HfNb$_{2}$O$_{8}$Zr (P2/m), uniaxially strained by -0.8% along [001]
functional: PBE
volume per atom: 10.7 Å³ per atom

Hg$_{3}$Se$_{8}$Zn$_{5}$ (Pm)
functional: LDA
volume per atom: 24.1 Å³ per atom

Zn2PH (P-6m2), at 6 GPa
functional: PET-MAD-S 1.6 (machine-learned potential)
volume per atom: 14.9 Å³ per atom

bismuth monotelluride (BiTe) (P6$_{3}$/mmc), from an initial WZ structure
functional: PBE+D3(BJ)
volume per atom: 40.4 Å³ per atom
expt.: BiTe (P-3m1): volume 33.94 Å³/atom (diffraction)

elpasolite cesium sodium scandium chloride
functional: PET-OMat-S+D3(BJ) (machine-learned potential)
volume per atom: 28.8 Å³ per atom

WGe2 (I4/mmm), at 4.5 GPa
functional: PBE
volume per atom: 15.2 Å³ per atom

CHfN$_{2}$Ti$_{2}$ (C2/m)
functional: PBEsol
volume per atom: 10.3 Å³ per atom

GeMgO$_{2}$ (P4mm)
functional: rev-vdW-DF2
volume per atom: 14.4 Å³ per atom

Al$_{2}$CoZr$_{6}$ (P$\bar{6}$2m), uniaxially strained by +1.5% along [11$\bar{2}$0]
functional: PET-OMat-S (machine-learned potential)
volume per atom: 20.4 Å³ per atom

GeSSe (C2/m)
functional: PBE+D3(BJ)
volume per atom: 20.9 Å³ per atom

stannic selenide (SnSe$_{2}$) (I4/m)
functional: PBEsol
volume per atom: 30.8 Å³ per atom
expt.: SnSe2 (P-3m1): volume 25.64 Å³/atom (diffraction)

disodium carbonate (Na$_{2}$CO$_{3}$) (C2/m), under biaxial strain of +1.2% in the (001) plane
functional: LDA
volume per atom: 10.7 Å³ per atom
expt.: unstrained Na2CO3 (C2/m): volume 11.52 Å³/atom (diffraction)

cubic aluminum monophosphide, uniaxially strained by -0.8% along [110]
functional: r2SCAN
volume per atom: 20.5 Å³ per atom

CdPbSc$_{4}$ (P$\bar{6}$m2), uniaxially strained by +3% along [1$\bar{1}$00]
functional: PBEsol
volume per atom: 22.6 Å³ per atom

Mg$_{2}$O$_{3}$Zn (P$\bar{3}$m1), under biaxial strain of +2.4% in the (0001) plane
functional: r2SCAN
volume per atom: 9.8 Å³ per atom

As$_{3}$Cl$_{3}$Cs$_{4}$ (Cm), under biaxial strain of +2% in the (001) plane
functional: PBEsol
volume per atom: 41.5 Å³ per atom